First-principles data

Nb2Pd3 (Immm), +1.5% uniaxial strain along [010] by r2SCAN => lattice constant a 2.778 angstrom, b-axis length 4.057 angstrom, unit cell dimension c 14.11 angstrom, density ρ 10.55 g/cm^3, average nearest-neighbor distance ⟨dNN⟩ 2.752 angstrom, minimum first-shell coordination distance d_min of Nb 2.746 angstrom
GeSiO4 (Cmmm), ε_biax = +2% in the (001) plane by PBEsol => lowest zone-center optical phonon frequency (negative if imaginary) 186.4 cm⁻¹, mean phonon thermal conductivity κph at a temperature of 300 K 36.56 W/m-K, orientation-averaged phonon thermal conductivity at 300 K for isotopically pure material 37.84 W/m-K
Sn5SSe2Te2 (I4mm), on the lattice of Pb5SSe2Te2 by r²SCAN+SOC => calculated energy gap 0.31 eV
InB3N4 (Pm) by HSE06 (remark: without LO-TO splitting) => highest-frequency Γ mode without LO–TO splitting 1261 cm⁻¹
NiCu3 (Fm-3m), in the Cu3Al lattice by LDA => net spin moment 0.00 μB per atom
Ga2Ti6C (P4/mmm), -1% [001] uniaxial strain by PBEsol => lowest zone-center optical phonon frequency (negative if imaginary) 141.0 cm⁻¹
Pb3SrSe4 (Cmmm) by r2SCAN => lowest zone-center optical phonon frequency (negative if imaginary) 24.40 cm⁻¹
tetragonal barium molybdate(VI) by r2SCAN => incompressibility 64 GPa; vs measured: bulk modulus = 56 GPa (scheelite, high-pressure synchrotron powder X-ray diffraction)
HgCdCs4Br2 (Amm2) by r2SCAN => E_form -1.11 eV/atom
Pd2VTiSi4 (P4/mmm) by PBEsol => C33 198.4 GPa, C44 27.65 GPa, ν (Hill average) 0.427, polycrystalline longitudinal sound velocity 5.637 km s⁻¹, transverse acoustic velocity vT in polycrystalline form 2.012 km s⁻¹, Debye temperature from elastic constants 286.1 K
InGa2B2Bi5 (R3m), in the InGa2B2Sb5 lattice by optB88-vdW => DOS within ~0.2 eV of EF 0.182 states/eV per atom
ZnPbHgSnS4 (Pmm2) by r2SCAN => avg. distance from Zn to its 6 NNs 2.711 angstrom
Al5CuTa2 (P4/mmm) by PET-OMAD-S (machine-learned potential) => E_form -0.22 eV/atom
FeRh2Sb (I4/mmm) by PBEsol+DMFT => max. long-lived d moment (PM state) 2.637 Bohr magnetons, largest instantaneous d-shell magnetic moment 2.808 Bohr magnetons
MgHg2ZnTe4 (P3m1), +2.25% shear strain between [11-20] and [0001] by optB88-vdW => E_strain 0.504 meV/atom, stress in shear 0.216 GPa
GaCaAsO (P6_3mc) by PBEsol (remark: doubtful: two programs disagree under PBEsol) => average high-frequency dielectric constant 7.956, static refractive index n(0) averaged over directions 2.821, linear birefringence (e-ray index minus o-ray index) -0.667
V4Ni (C2/m) by MACE-MPA-0 (machine-learned potential) => average volume per atom 12.8 A^3/atom
VNi2Si3 (P-4m2) by PET-OMat-S (machine-learned potential) => highest Γ-point phonon frequency of the simulation cell 370.4 cm⁻¹
BaLi2SiTe3Se (Cm) by HSE06 => E_form -1.12 eV/atom
Li3ScAs2 (P-3m1) by HSE06 (remark: without LO-TO splitting) => highest-frequency Γ mode without LO–TO splitting 476 cm⁻¹
SnCuF6 (P-1), -1.5% [010] uniaxial strain by PBEsol+DMFT => max. long-lived d moment (PM state) 0.970 Bohr magnetons, largest instantaneous d-shell magnetic moment 0.987 Bohr magnetons
NbTiSi3C5 (P3m1) by PBEsol => incompressibility 198 GPa
CdTlAsCl6 (P312) by MACE-MPA-0 (machine-learned potential) => average volume per atom 32.1 A^3/atom
Te4Bi3AsSe2 (Cm) by r²SCAN+D4+SOC => E_form -0.19 eV/atom